Simulation summary

PET-MAD-S 1.6 (machine-learned potential) run on HgMgS2 in P3m1 finished: isotropic shear modulus μ (Hill approximation) = 16.38 GPa, E_Hill = 44.78 GPa, elastic stiffness c11 = 78.72 GPa, elastic stiffness c12 = 48.98 GPa, elastic stiffness c13 = 39.16 GPa, elastic stiffness c33 = 91.38 GPa
DFT-PBEsol run on In4SbN3 in P-43m finished: isotropic shear modulus μ (Hill approximation) = 24.00 GPa, E_Hill = 66.32 GPa, maximum zone-centre vibrational frequency of the computational cell = 422.2 cm-1, formation energy referenced to the F-43m phases of InSb and InN = 316.8 meV per atom, Hill-averaged Poisson ratio = 0.382, hardness (Vickers, empirical estimate) = 3.624 GPa
PET-OMAD-S (machine-learned potential) run on Hf3Ti in Pm-3m finished: isotropic shear modulus μ (Hill approximation) = 21.38 GPa, E_Hill = 59.54 GPa, maximum zone-centre vibrational frequency of the computational cell = 140.8 cm-1, ΔH_mix from the Fm-3m end members Hf and Ti = 20.10 meV per atom, Hill-averaged Poisson ratio = 0.392
PET-OMAD-S (machine-learned potential) run on Li4I3Cl in Pm-3m finished: isotropic shear modulus μ (Hill approximation) = 15.72 GPa, E_Hill = 39.05 GPa, maximum zone-centre vibrational frequency of the computational cell = 243.9 cm-1, Hill-averaged Poisson ratio = 0.242, longitudinal sound velocity v_l (polycrystalline) = 3.447 km/s, isotropic aggregate V_S = 2.011 km/s
PET-OMAD-S (machine-learned potential) run on AlBP2 in R3m finished: isotropic shear modulus μ (Hill approximation) = 63.34 GPa, E_Hill = 158.0 GPa, elastic stiffness c11 = 174.3 GPa, elastic stiffness c12 = 57.39 GPa, elastic stiffness c13 = 54.85 GPa, elastic stiffness c33 = 271.4 GPa
DFT-PBEsol run on SrCa in P4/mmm finished: isotropic shear modulus μ (Hill approximation) = 6.82 GPa, E_Hill = 17.72 GPa, maximum zone-centre vibrational frequency of the computational cell = 141.5 cm-1, ΔH_mix from the Fm-3m end members Ca and Sr = 15.98 meV per atom, Hill-averaged Poisson ratio = 0.299, longitudinal sound velocity v_l (polycrystalline) = 3.215 km/s
DFT-PBEsol run on delafossite copper aluminum oxide in R-3m finished: isotropic shear modulus μ (Hill approximation) = 83.18 GPa, E_Hill = 216.8 GPa, elastic stiffness c11 = 302.0 GPa, elastic stiffness c12 = 78.02 GPa, elastic stiffness c13 = 96.38 GPa
DFT-PBEsol run on antifluorite magnesium silicide finished: isotropic shear modulus μ (Hill approximation) = 46.66 GPa, E_Hill = 109.6 GPa, elastic stiffness c11 = 119.2 GPa, elastic stiffness c12 = 24.70 GPa, elastic stiffness c44 = 46.26 GPa, Hill-averaged Poisson ratio = 0.175 [measured: shear modulus = 47.6 GPa (Voigt average from measured stiffnesses), Young's modulus = 120 GPa (antifluorite), C11 = 121 GPa (300 K), C12 = 22 GPa, C44 = 46.4 GPa, Poisson's ratio = 0.18]
PET-OMAD-S (machine-learned potential) run on Cd2BeSe3 in I-4m2 finished: isotropic shear modulus μ (Hill approximation) = 20.87 GPa, E_Hill = 55.88 GPa, elastic stiffness c11 = 88.00 GPa, elastic stiffness c12 = 30.87 GPa, elastic stiffness c13 = 49.98 GPa, elastic stiffness c33 = 85.95 GPa
PET-OMat-S (machine-learned potential) run on Ni3Hf2S2 in R-3m finished: isotropic shear modulus μ (Hill approximation) = 51.28 GPa, E_Hill = 136.6 GPa, elastic stiffness c11 = 189.3 GPa, elastic stiffness c12 = 89.68 GPa, elastic stiffness c13 = 104.1 GPa, elastic stiffness c33 = 267.1 GPa
DFT-PBEsol run on MgZnO2 in R3m, uniaxial strain ∥ [11-20]: +2.25% finished: isotropic shear modulus μ (Hill approximation) = 41.79 GPa, E_Hill = 113.2 GPa, E_strain = 1.846 meV per atom, uniaxial normal stress (compression negative) = 2.415 GPa, Hill-averaged Poisson ratio = 0.354
DFT-PBEsol run on InAlN2 in R-3m finished: isotropic shear modulus μ (Hill approximation) = 136.1 GPa, E_Hill = 337.0 GPa, elastic stiffness c11 = 412.6 GPa, elastic stiffness c12 = 131.1 GPa, elastic stiffness c13 = 93.22 GPa
MACE-MPA-0 (machine-learned potential) run on YGaN2 in P3m1 finished: isotropic shear modulus μ (Hill approximation) = 35.27 GPa, E_Hill = 94.29 GPa, elastic stiffness c11 = 136.8 GPa, elastic stiffness c12 = 70.24 GPa, elastic stiffness c13 = 78.00 GPa, elastic stiffness c33 = 139.6 GPa
PET-OMAD-S (machine-learned potential) run on C15 KBi2 finished: isotropic shear modulus μ (Hill approximation) = 11.91 GPa, E_Hill = 31.60 GPa, elastic stiffness c11 = 43.19 GPa, elastic stiffness c12 = 24.13 GPa, elastic stiffness c44 = 13.82 GPa, Hill-averaged Poisson ratio = 0.327
DFT-PBEsol run on KAgCl2 in P4/mmm finished: isotropic shear modulus μ (Hill approximation) = 11.40 GPa, E_Hill = 30.58 GPa, maximum zone-centre vibrational frequency of the computational cell = 252.7 cm-1, Hill-averaged Poisson ratio = 0.342, longitudinal sound velocity v_l (polycrystalline) = 3.584 km/s, isotropic aggregate V_S = 1.757 km/s
PET-OMAD-S (machine-learned potential) run on face-centered cubic palladium, at a pressure of 4 GPa finished: isotropic shear modulus μ (Hill approximation) = 38.08 GPa, E_Hill = 108.0 GPa, elastic stiffness c11 = 237.3 GPa, elastic stiffness c12 = 209.4 GPa, elastic stiffness c44 = 72.52 GPa, Hill-averaged Poisson ratio = 0.418 [measured: Pd (Fm-3m) at ambient pressure: shear modulus = 43 GPa (polycrystal), Young's modulus = 117 GPa (99.5% purity), C11 = 234.1 GPa (0 K, low-temperature limit); Pd (fcc, Fm-3m) at ambient pressure: C12 = 176.1 GPa, C44 = 71.73 GPa (single crystal, 300 K, adiabatic), Poisson's ratio = 0.385]
PET-OMat-S+D3(BJ) (machine-learned potential) run on B2NP in Cm finished: isotropic shear modulus μ (Hill approximation) = 104.7 GPa, E_Hill = 264.1 GPa, Hill-averaged Poisson ratio = 0.261, longitudinal sound velocity v_l (polycrystalline) = 10.55 km/s, isotropic aggregate V_S = 5.999 km/s, elastic Debye temperature θ_D = 937.4 K
DFT-PBEsol run on perovskite KZnF3 in Pm-3m finished: isotropic shear modulus μ (Hill approximation) = 36.63 GPa, E_Hill = 95.45 GPa, elastic stiffness c11 = 138.4 GPa, elastic stiffness c12 = 51.94 GPa, elastic stiffness c44 = 32.79 GPa [measured: shear modulus = 39.2 GPa (Voigt average of measured elastic constants), C11 = 134.5 GPa, C12 = 52.7 GPa, C44 = 38.1 GPa]
PET-OMAD-S (machine-learned potential) run on Ba2MoWO8 in I-4 finished: isotropic shear modulus μ (Hill approximation) = 24.59 GPa, E_Hill = 64.89 GPa, maximum zone-centre vibrational frequency of the computational cell = 909.6 cm-1, formation energy referenced to the I41/a phases of BaMoO4 and BaWO4 = 0.100 meV per atom, Hill-averaged Poisson ratio = 0.320, longitudinal sound velocity v_l (polycrystalline) = 4.025 km/s
DFT-PBEsol run on LuBi2O4Cl in P4/mmm finished: isotropic shear modulus μ (Hill approximation) = 42.04 GPa, E_Hill = 107.4 GPa, elastic stiffness c11 = 181.0 GPa, elastic stiffness c12 = 101.7 GPa, elastic stiffness c13 = 33.86 GPa
DFT-PBEsol run on cesium chloride (CsCl) in R-3m finished: isotropic shear modulus μ (Hill approximation) = 10.94 GPa, E_Hill = 27.48 GPa, Hill-averaged Poisson ratio = 0.255, longitudinal sound velocity v_l (polycrystalline) = 2.835 km/s, isotropic aggregate V_S = 1.625 km/s, elastic Debye temperature θ_D = 166.4 K [measured: CsCl (CsCl structure, Pm-3m): longitudinal speed of sound = 2.839 km/s (polycrystal, derived from elastic constants and density, VRH average), Debye temperature = 159 K (298 K, from elastic constants, from room-temperature elastic constants); CsCl (CsCl type, Pm-3m): transverse speed of sound = 1.594 km/s (286 K, Hill average from single-crystal constants, ultrasonic pulse); CsCl (Pm-3m): shear modulus = 10.1 GPa (298 K, Hill average of single-crystal elastic constants, ultrasonic), Poisson's ratio = 0.27; CsCl (cubic, Pm-3m): Young's modulus = 25 GPa (polycrystal, 293 K)]
PET-MAD-S 1.6+D3(BJ) (machine-learned potential) run on LiAsH6 in R-3 finished: isotropic shear modulus μ (Hill approximation) = 12.02 GPa, E_Hill = 27.94 GPa, elastic stiffness c11 = 33.11 GPa, elastic stiffness c12 = -1.01 GPa, elastic stiffness c13 = 5.76 GPa, elastic stiffness c33 = 38.55 GPa
PET-OMAD-S (machine-learned potential) run on ferroelectric lithium niobate in R3c, at a pressure of 8 GPa finished: isotropic shear modulus μ (Hill approximation) = 69.73 GPa, E_Hill = 180.2 GPa, elastic stiffness c11 = 229.8 GPa, elastic stiffness c12 = 79.92 GPa, elastic stiffness c13 = 110.9 GPa, elastic stiffness c33 = 244.4 GPa [measured: LiNbO3 (R3c) at ambient pressure: shear modulus = 68 GPa, Young's modulus = 170 GPa, C11 = 203 GPa (single crystal), C12 = 54.63 GPa (296 K, ultrasonic velocities), C13 = 75.2 GPa (single crystal, constant electric field), C33 = 245 GPa (single crystal, constant field)]
PET-OMat-S (machine-learned potential) run on calcite-type aluminum orthoborate finished: isotropic shear modulus μ (Hill approximation) = 125.6 GPa, E_Hill = 311.4 GPa, elastic stiffness c11 = 471.2 GPa, elastic stiffness c12 = 139.6 GPa, elastic stiffness c13 = 85.95 GPa, elastic stiffness c33 = 294.1 GPa
PET-OMat-S (machine-learned potential) run on In2AlP2As in I-4m2 finished: isotropic shear modulus μ (Hill approximation) = 32.94 GPa, E_Hill = 83.95 GPa, elastic stiffness c11 = 113.8 GPa, elastic stiffness c12 = 26.66 GPa, elastic stiffness c13 = 47.21 GPa, elastic stiffness c33 = 88.51 GPa
DFT-PBE run on diamond (carbon), at a pressure of 12 GPa finished: isotropic shear modulus μ (Hill approximation) = 545.1 GPa, E_Hill = 1184 GPa, elastic stiffness c11 = 1113 GPa, elastic stiffness c12 = 158.8 GPa, elastic stiffness c44 = 595.8 GPa [measured: C (Fd-3m) at ambient pressure: Young's modulus = 1143 GPa (single crystal); C (diamond, Fd-3m) at ambient pressure: shear modulus = 535.7 GPa (298 K, isotropic average), C11 = 1079 GPa (single crystal, 298 K), C12 = 125 GPa (300 K), C44 = 578 GPa (single crystal, 298 K, adiabatic)]
DFT-PBEsol run on wurtzite ZnS in P63mc, +2.25% biaxial strain in the (0001) plane finished: isotropic shear modulus μ (Hill approximation) = 33.41 GPa, E_Hill = 86.35 GPa, elastic stiffness c11 = 114.5 GPa, elastic stiffness c12 = 49.17 GPa, elastic stiffness c13 = 40.16 GPa [measured: unstrained ZnS (P63mc): shear modulus = 33.3 GPa (single crystal), Young's modulus = 87.3 GPa (single crystal), C11 = 124 GPa (single crystal, ultrasonic), C12 = 66.3 GPa, C13 = 45 GPa (single crystal, ultrasonic)]
DFT-r2SCAN run on TaNbN2 in P-6m2 finished: isotropic shear modulus μ (Hill approximation) = 245.0 GPa, E_Hill = 594.8 GPa, elastic stiffness c11 = 645.0 GPa, elastic stiffness c12 = 209.1 GPa, elastic stiffness c13 = 144.8 GPa, elastic stiffness c33 = 839.3 GPa
DFT-PBEsol run on MgHgSe2 in P-4m2 finished: isotropic shear modulus μ (Hill approximation) = 14.44 GPa, E_Hill = 39.44 GPa, elastic stiffness c11 = 75.71 GPa, elastic stiffness c12 = 31.80 GPa, elastic stiffness c13 = 43.05 GPa
DFT-PBEsol run on AlBN2 in P-4m2 finished: isotropic shear modulus μ (Hill approximation) = 182.6 GPa, E_Hill = 447.1 GPa, elastic stiffness c11 = 577.0 GPa, elastic stiffness c12 = 43.79 GPa, elastic stiffness c13 = 168.4 GPa
DFT-PBEsol run on Ge5C3 in P-43m finished: isotropic shear modulus μ (Hill approximation) = 98.65 GPa, E_Hill = 237.9 GPa, maximum zone-centre vibrational frequency of the computational cell = 602.3 cm-1, ΔH_mix from the Fd-3m end members Ge and C = 588.2 meV per atom, Hill-averaged Poisson ratio = 0.206, hardness (Vickers, empirical estimate) = 14.90 GPa
DFT (LDA) run on B3 beryllium telluride finished: isotropic shear modulus μ (Hill approximation) = 43.53 GPa, E_Hill = 106.7 GPa, elastic stiffness c11 = 107.2 GPa, elastic stiffness c12 = 43.31 GPa, elastic stiffness c44 = 53.56 GPa, Hill-averaged Poisson ratio = 0.225 [measured: BeTe (F-43m): C11 = 89 GPa (film, Raman frequencies of folded acoustic phonons)]